DFT results

In experiments on unstrained Bi2Se2Te (R-3m), the volume is 29.43 Å³/atom (diffraction). At the GFN1-xTB (tight binding) level, skippenite (Bi₂Se₂Te) (+3% biaxial strain parallel to (112̄0)) shows a V/N of 28.4 Å³/atom. At the r²SCAN level, RuCu5Al in R3m shows a ρ of 8.572 g cm⁻³, a nearest-neighbor distance averaged over all atoms of 2.548 Å, a cell parameter a of 2.621 Å, a c-axis lattice parameter of 43.55 Å and an average Ru-site bond length (12 nearest neighbors) of 2.628 Å. According to r²SCAN, Pd₆ScSi₂ in P6̄2m has an elastic modulus C33 of 161.9 GPa, an elastic modulus C44 of 62.32 GPa, a Poisson's ratio ν_H in the Hill approximation of 0.394, a polycrystalline longitudinal sound velocity of 4.763 km/s, a transverse sound velocity v_t of the polycrystalline aggregate of 1.991 km/s and a Debye characteristic temperature from elastic data of 272.6 K. According to GFN1-xTB (tight binding), Ir₈Ni in I4/mmm (uniaxial strain ∥ [100]: +0.75%) has a ΔE vs. the undeformed cell of 0.645 meV per atom and a σ (uniaxial, tension positive) of 1.514 GPa. According to GGA-PBEsol, HfLa₂N₂S₂ in I4/mmm has a V/N of 18.3 Å³/atom. According to GGA-PBEsol, Ga₂GeIn₂O₈ in C2/m (-3% biaxial strain parallel to (001)) has a calculated energy band gap of 1.82 eV. According to r²SCAN, langasite-type Ga₅La₃O₁₄Sn (-3% biaxial strain parallel to (0001)) has a m_e* of 0.42 m_e. At the r²SCAN level, GaIn₅P₄Sb₂ in Pmm2 (-0.8% biaxial strain parallel to (010)) shows a V/N of 27.3 Å³/atom. According to PET-OMAD-S (machine-learned potential), BaPb₂ in P3̄m1 has a V/N of 36.5 Å³/atom. At the r²SCAN level, FeGeMnRh in F4̄3m (-2.4% biaxial strain parallel to (111)) shows a D(E) averaged from about 0.2 eV below to about 0.2 eV above E_F of 0.597 states/eV per atom, a mean magnitude of the group velocity on the Fermi surface of 2.102 10⁵ m/s, a spin polarization around the Fermi energy of 71.38 %, a maximum site-projected spin moment of 3.301 μB, an atomic orbital magnetic moment (most magnetic element) of 0.026 μB and a ΔE vs. the undeformed cell of 18.43 meV per atom. At the HSE06+D3(BJ) level, C₂₀H₁₇N₃O₃ in P1 (pressurized to 1.5 GPa) (remark: doubtful) shows a m_e* of 4.37 m_e. According to PBEsol+SOC, LaPt3Ge in P4mm has a D(E) averaged from about 0.2 eV below to about 0.2 eV above E_F of 0.546 states/eV per atom. At the GGA-PBEsol level, Rh2CuNiAl2 in Cmcm shows a D(E) averaged from about 0.4 eV below to about 0.4 eV above E_F of 0.552 states/eV per atom and a ΔE relative to the Fmm2 configuration of -14.76 meV per atom. At the HSE06+D3(BJ) level, C₁₁H₁₅CuCl₂N₂O₂ in P1 (remark: doubtful) shows a m_e* of 6.77 m_e. According to EAM (force field), CoPd3Pt3 in R3m has a polycrystalline shear modulus in the Voigt-Reuss-Hill approximation of 64.90 GPa, an E_VRH of 179.2 GPa, an elastic modulus C11 of 373.7 GPa, an elastic modulus C12 of 218.0 GPa, an elastic modulus C13 of 189.2 GPa and an elastic modulus C33 of 325.6 GPa. Measurements on SnS0.75Se0.25 (alloy, orthorhombic, Pnma) find a smallest direct gap of 1.2 eV (film, UV-Vis transmission). At the r2SCAN+rVV10 level, S₃SeSn₄ in Amm2 (lattice fixed to that of Pb₄S₃Se) shows a calculated energy band gap of 0.93 eV.